Calculated properties

| Crystal | Symmetry | System | Theory | Remark | Result | lab value |
|---|---|---|---|---|---|---|
| Pd5AgSe | P4/mmm | Pt substituting for Pd (12-fold site), 1 in 20 | DFT-r2SCAN | - | N(E) within ~0.4 eV of EF 0.520 states/eV per atom | - |
| Mg3YCu8 | P1 | neutral missing Cu atom (site 3 of 4), 36-atom cell | DFT-HSE06 | - | N(E) within ~0.4 eV of EF 0.376 states/eV per atom | - |
| Y3Cu2In3 | P31m | - | r2SCAN+SOC | - | N(E) within ~0.4 eV of EF 0.596 states/eV per atom | - |
| antiperovskite tetracobalt nitride | - | Cd substituting for Co (14-fold site), 6.25% Cd | DFT-r2SCAN | - | N(E) within ~0.4 eV of EF 0.752 states/eV per atom; spin polarization around the Fermi energy -74.58 %; total magnetization of the cell 24.43 μ_B; largest on-site spin moment 2.064 μ_B | - |
| La2Pt6PdB | R-3m | - | DFT-PBEsol | - | N(E) within ~0.4 eV of EF 0.532 states/eV per atom | - |
| LaInO | P4/nmm | neutral In on the La site, 24-atom cell | DFT-HSE06 | - | N(E) within ~0.4 eV of EF 0.307 states/eV per atom | - |
| Mg4La2IrRh | Amm2 | Li substituting for Mg (next to 2 Ir, 5 La, 4 Mg and 1 Rh), 1 in 12 | DFT-PBEsol | - | N(E) within ~0.4 eV of EF 0.645 states/eV per atom | - |
| SiBi3O7 | P6_3 | neutral missing Si atom, 44-atom cell | DFT-PBEsol | - | N(E) within ~0.4 eV of EF 0.108 states/eV per atom | - |
| BaSr3Pd2Ag6Ga8 | Fmm2 | - | r2SCAN+SOC | - | N(E) within ~0.4 eV of EF 0.488 states/eV per atom | - |
| Ti5Al2C3 MAX phase | - | Sn substituting for Ti (site 3 of 3), 1 in 20 | DFT (LDA) | - | N(E) within ~0.4 eV of EF 0.366 states/eV per atom | - |
| CaSi3 | I4/mmm | Bi substituting for Si (site 2 of 2), 1 in 48 | rVV10 | - | N(E) within ~0.4 eV of EF 0.339 states/eV per atom | - |
| MgNi2Sb | Fm-3m | - | DFT-PBEsol | - | N(E) within ~0.4 eV of EF 0.464 states/eV per atom | - |
| Cu3Sn | P6_3/mmc | Mo substituting for Sn, 1 in 6 | HSEsol | - | N(E) within ~0.4 eV of EF 0.278 states/eV per atom | - |
| Ba3Ta4O12 | Im-3m | Nb substituting for Ta, 1 in 8 | DFT-HSE06 | - | N(E) within ~0.4 eV of EF 0.152 states/eV per atom | - |
| Mg3Au2Zn2 | Cmmm | neutral H interstitial, 28-atom cell | r2SCAN+D4 | doubtful | N(E) within ~0.4 eV of EF 0.239 states/eV per atom | - |
| Ca2InGaN2 | P4mm | neutral missing Ga atom, 24-atom cell | HISS | - | N(E) within ~0.4 eV of EF 0.196 states/eV per atom | - |
| Y2Ir4Ge3Si | P-4m2 | neutral missing Y atom, 40-atom cell | DFT-HSE06 | - | N(E) within ~0.4 eV of EF 0.415 states/eV per atom | - |
| cubic BaMoO3 | - | Ce substituting for Ba, 25% Ce | DFT-PBEsol | - | N(E) within ~0.4 eV of EF 0.828 states/eV per atom; spin polarization around the Fermi energy 40.92 %; largest on-site spin moment 0.883 μ_B | - |
| Co5Al6 | C2/m | Ni substituting for Co (14-fold site), 1 in 15 | HISS | - | N(E) within ~0.4 eV of EF 0.237 states/eV per atom | - |
| MgCu2 | P6_3/mmc | Ag substituting for Mg, 1 in 12 | GAM | - | N(E) within ~0.4 eV of EF 0.356 states/eV per atom | - |
| RuIr3 | I4/mmm | Fe substituting for Ir (site 2 of 2), 1 in 24 | r2SCAN+rVV10 | - | N(E) within ~0.4 eV of EF 0.834 states/eV per atom; spin polarization around the Fermi energy -0.96 %; largest on-site spin moment 3.135 μ_B | - |
| PuBi (plutonium monobismuthide) | Fm-3m | - | DFT (LDA) | - | N(E) within ~0.4 eV of EF 4.030 states/eV per atom; spin polarization around the Fermi energy 92.93 %; largest on-site spin moment 4.921 μ_B | ordered moment = 0.5 μB (for Pu) |
| Cu3Au-type Pt3In | - | Cu substituting for Pt, 1 in 24 | DFT-PBEsol | - | N(E) within ~0.4 eV of EF 0.659 states/eV per atom | - |
| γ-Nb4N3 | - | Ce substituting for Nb (4-fold site), 25% Ce | DFT-r2SCAN | - | N(E) within ~0.4 eV of EF 0.804 states/eV per atom | - |
| Cd6Sn2S4TeSe3 | Fmm2 | - | DFT-r2SCAN | - | N(E) within ~0.4 eV of EF 0.115 states/eV per atom; ΔH_mix relative to Cd3SnS2Se2 (Pmm2) and Cd3SnS2Te2 (Pmm2) 3.342 meV atom⁻¹ | - |
| Co3Ag2Cu2 | R3m | - | DFT-PBEsol | - | N(E) within ~0.4 eV of EF 0.765 states/eV per atom; spin polarization around the Fermi energy -58.28 %; largest on-site spin moment 1.712 μ_B | - |
| CaLa3Pt8 | R3m | neutral La-on-Pt antisite (site 4 of 4), 48-atom cell | TM | - | N(E) within ~0.4 eV of EF 0.519 states/eV per atom | - |
| Ti2MoC2Si | P63mc | - | r2SCAN+D3(BJ) | - | N(E) within ~0.4 eV of EF 0.331 states/eV per atom | - |
| La2IrPt3Si4 | P-4m2 | neutral La-on-Pt antisite (4-fold site), 40-atom cell | r2SCAN+SOC | - | N(E) within ~0.4 eV of EF 0.417 states/eV per atom | - |
| YSc2Zn | P4mm | neutral H interstitial, 32-atom cell | vdW-DF2 | - | N(E) within ~0.4 eV of EF 1.351 states/eV per atom | - |
| Lu2Au2In | P4/mbm | Cu substituting for Au, 1 in 12 | DFT-PBEsol | - | N(E) within ~0.4 eV of EF 0.535 states/eV per atom | - |
| BaMg4GeSi2 | P4/mmm | neutral Ba vacancy, 32-atom cell | DFT-HSE06 | - | N(E) within ~0.4 eV of EF 0.198 states/eV per atom | - |